HSE06@PBE run on PZO (PbZrO3) (space group Amm2) finished: calculated band gap = 3.67 eV
GW (G0W0 from PBE) run on cubic cesium iodide finished: calculated band gap = 5.48 eV [experiment: band gap 6.2 eV]
HSEsol run on ordered W0.5Mo0.5Si2 (space group P2), uniaxially strained by +4.5% along [100] (remark: doubtful: the step to a band edge, which was taken from another method's bands, may not hold here) finished: calculated band gap = 0.32 eV
GGA-PBEsol run on SiSe2 (space group P42/mnm) finished: calculated band gap = 0.00 eV [experiment: SiSe2 (phase not stated): band gap 2.4 eV]
HSE06@PBE run on zircon-type ZrSiO4, biaxial ε_∥ = +1%, (100) plane finished: calculated band gap = 6.75 eV [experiment: unstrained ZrSiO4 (body-centred tetragonal, I41/amd): band gap 6.5 eV (approximate experimental value)]
GW (G0W0 from LDA) run on 2H-tungsten diselenide (remark: doubtful) finished: calculated band gap = 1.19 eV [experiment: band gap 1.22 eV (indirect)]
GGA-PBEsol run on cubic diamond (carbon), ε_biax = +1.5% in the (111) plane, all other strains zero finished: calculated band gap = 3.94 eV [experiment: unstrained C (diamond, Fd-3m): band gap 5.47 eV]
HSE06@PBE run on Sn2F3I (space group Cmcm) finished: calculated band gap = 2.97 eV
GLLB-SC run on rubidium aluminate (RbAlO2) (space group Fd-3m), biaxial ε_∥ = +0.8%, (001) plane finished: calculated band gap = 7.17 eV
PW91 run on ordered Sc0.5Ga0.5N (space group R-3m), biaxial ε_∥ = -0.5%, (0001) plane finished: calculated band gap = 1.47 eV
LAK run on TaRuSi (space group Ima2), ε_biax = +2% in the (001) plane, all other strains zero finished: calculated band gap = 0.00 eV [experiment: unstrained TaRuSi (oI36, Ima2): band gap 0 eV (a metal, no gap)]
GFN1-xTB (tight binding) run on NbPt2Se6 (space group P-3m1), +3.6% [1-100]/[0001] shear strain finished: calculated band gap = 0.00 eV
HSE run on Ga2NP (space group P3m1), lattice parameters set to Ga2NAs values finished: calculated band gap = 0.00 eV
mBJ run on ordered AlAs0.5Sb0.5 (space group P3m1), biaxial ε_∥ = +1%, (0001) plane finished: calculated band gap = 0.90 eV
r²SCAN run on CoFe7N2 (space group P4/mmm) finished: calculated band gap = 0.00 eV
PW91 run on CsTiBr3 (space group P63/mmc), biaxial ε_∥ = +3%, (0001) plane finished: calculated band gap = 0.00 eV
HSE06@PBE run on ordered Ge0.5Si0.5O2 (space group P-421m) finished: calculated band gap = 4.96 eV
HSE run on ordered In0.25Ga0.75P (space group R3m), biaxial ε_∥ = +2.4%, (11-20) plane finished: calculated band gap = 1.59 eV
HSE run on chromium sesquisulfide (Cr2S3) (space group R-3) finished: calculated band gap = 1.27 eV [experiment: band gap 0.98 eV (powder, UV-Vis absorption)]
HSE06@PBE run on MgGeO2 (space group P4mm), external pressure of 3 GPa finished: calculated band gap = 2.12 eV
GGA-PBEsol run on In4Ga2P3As3 (space group Cm), +3.6% [001]/[010] shear strain (remark: doubtful: the gap is so narrow that the bands may be crossed or inverted) finished: calculated band gap = 0.12 eV
GFN1-xTB (tight binding) run on wurtzite SiGe (space group P63mc), +1.2% biaxial strain in the (11-20) plane finished: calculated band gap = 0.40 eV [experiment: Si0.5Ge0.5 (alloy, amorphous): optical gap 1.43 eV (film, hydrogenated a-Si,Ge:H, about 50 at.% Ge, magnetron sputtered, Tauc plot)]
GGA-PBE run on InGa5As5Sb (space group P3m1), biaxial ε_∥ = +2.4%, (0001) plane finished: calculated band gap = 0.00 eV
RPBE run on HfO2 (space group P42/nmc), +1% uniaxial strain along [001] finished: calculated band gap = 4.90 eV [experiment: unstrained HfO2 (monoclinic, P21/c): band gap 5.7 eV]